DFT results

crystal  symmetry  system  functional  result  experiment
Cd2Zn3S2Te3  R3m  under biaxial strain of +2.4% in the (0001) plane  PBEsol  lowest zone-center optical phonon frequency (negative if imaginary) 25.22 1/cm  -
Ga2AsSb  I-42d  -  B3PW91  calculated band gap E_g 1.1 eV  GaAs0.5Sb0.5 (alloy, F-43m): band gap 0.81 eV
magnesium lead tin selenide (MgPb2SnSe4)  C2/m  at a pressure of 2 GPa  HSE06  atomic volume 26 Å3/atom  -
sodium molybdenum thallium fluoride (NaMoTl2F6)  Fm-3m  -  r²SCAN  atomic volume 16 Å3/atom  volume 16.17 Å³/atom (diffraction)
Ba-Bi compound BaBi5  C2/m  -  vdW-DF3-opt2  atomic volume 34 Å3/atom  -
BaSiO3  R-3m  +2.4% biaxial strain in the (11-20) plane  PBEsol  atomic volume 12 Å3/atom  -
CuAl2-type Ta2Ni  -  -  PBEsol+DMFT  largest local d moment surviving at long times in the paramagnet 0.049 μ_B; largest unscreened (instantaneous) d-shell local moment 1.083 μ_B; mass enhancement m*/m 1.051  -
Al3BN4  P-43m  under biaxial strain of +1% in the (110) plane  DD-RSH-CAM  calculated smallest direct gap 5.419 eV  -
rubidium thallium potassium hydride (Rb2TlKH4)  Cmmm  -  revPBE0  atomic volume 26 Å3/atom  -
K2MgCdSb2  P-4m2  -  GW (G0W0@r2SCAN)  calculated band gap E_g 1.3 eV  -
zinc blende ZnSe  -  [110], [001] shear strain component = +2.25%  r²SCAN  average nearest-neighbor distance 2.445 angstrom; minimum first-shell coordination distance d_min of Zn 2.445 angstrom; distance from Zn to its farthest first-shell neighbor 2.461 angstrom  -
Ti-Ru-Pd compound Ti4RuPd  P4/mmm  -  HSE06  E_f -0.6 eV/atom  -